Simulation summary

DFT-LDA gives KTaO3 in Pm-3m (+0.5% uniaxial strain along [110]) a volume of 12.3 Å³/atom. In the lab, unstrained KTaO3 (Pm-3m) shows a volume of 12.69 Å³/atom (298 K, diffraction).
DFT (PBEsol) predicts that monoclinic Cd3Mg2S3Se2 in Cm has a volume of 25.1 Å³/atom.